- goslarite (ZnSO4·7H2O): PBE stiffness matrix element C33 32.8 GPa, stiffness matrix element C44 11.1 GPa, stiffness matrix element C66 17.3 GPa
- cubic perovskite potassium metaniobate: r2SCANh stiffness matrix element C33 441 GPa, stiffness matrix element C44 105 GPa, stiffness matrix element C66 105 GPa [expt.: C44 90 GPa (cubic perovskite)]
- orthorhombic Fe7C3 in Pnma, #62: r2SCAN stiffness matrix element C33 392 GPa, stiffness matrix element C44 98.2 GPa, stiffness matrix element C66 66.0 GPa
- cubic ScF3 (scandium(III) fluoride) in Pm-3m, #221: BLYP stiffness matrix element C33 225 GPa, stiffness matrix element C44 19.1 GPa, stiffness matrix element C66 19.1 GPa
- permingeatite (Cu3SbSe4): r2SCANh stiffness matrix element C33 87.8 GPa, stiffness matrix element C44 37.9 GPa, stiffness matrix element C66 38.1 GPa
- η′-Cu6Sn5: HSEsol stiffness matrix element C33 156 GPa, stiffness matrix element C44 42.2 GPa, stiffness matrix element C66 47.6 GPa
- hcp elemental ruthenium: B3LYP stiffness matrix element C33 650 GPa, stiffness matrix element C44 193 GPa, stiffness matrix element C66 197 GPa [expt.: C33 624.2 GPa (hcp, single crystal, 298 K, adiabatic), C44 180.6 GPa (hcp), C66 191.3 GPa (hcp, single crystal, 173 K)]
- tetragonal Be4B (tetraberyllium boride) in P4/nmm, #129: PBE+D3 stiffness matrix element C33 339 GPa, stiffness matrix element C44 191 GPa, stiffness matrix element C66 116 GPa
- Lu2O3 in Ia-3: r2SCAN+D3 stiffness matrix element C33 251 GPa, stiffness matrix element C44 84.0 GPa, stiffness matrix element C66 84.0 GPa
- B1 sodium iodide: rev-vdW-DF2 stiffness matrix element C33 36.4 GPa, stiffness matrix element C44 7.5 GPa, stiffness matrix element C66 7.5 GPa [expt.: C44 7.33 GPa (300 K)]
- NaCl-type ytterbium monoarsenide: rev-vdW-DF2 stiffness matrix element C33 157 GPa, stiffness matrix element C44 17.7 GPa, stiffness matrix element C66 17.7 GPa [expt.: C44 47 GPa (NaCl structure, single crystal, Brillouin scattering)]
- hcp Y in P63/mmc: PBE0 stiffness matrix element C33 102 GPa, stiffness matrix element C44 32.2 GPa, stiffness matrix element C66 29.4 GPa [expt.: C33 79.8 GPa (hexagonal, single crystal, 75 K), C44 24.31 GPa (hcp, single crystal, 300 K, adiabatic), C66 24.7 GPa (hcp, 300 K)]
- neighborite (sodium magnesium trifluoride): vdW-DF2 stiffness matrix element C33 121 GPa, stiffness matrix element C44 38.0 GPa, stiffness matrix element C66 42.6 GPa
- Ti3AlC2 in P63/mmc: revPBE stiffness matrix element C33 286 GPa, stiffness matrix element C44 115 GPa, stiffness matrix element C66 136 GPa
- rock-salt titanium(III) nitride: HSE06+D3 stiffness matrix element C33 734 GPa, stiffness matrix element C44 194 GPa, stiffness matrix element C66 194 GPa [expt.: C44 163 GPa (cubic)]
- Mn3O4 in I41/amd: PBEsol stiffness matrix element C33 150 GPa, stiffness matrix element C44 40.7 GPa, stiffness matrix element C66 26.3 GPa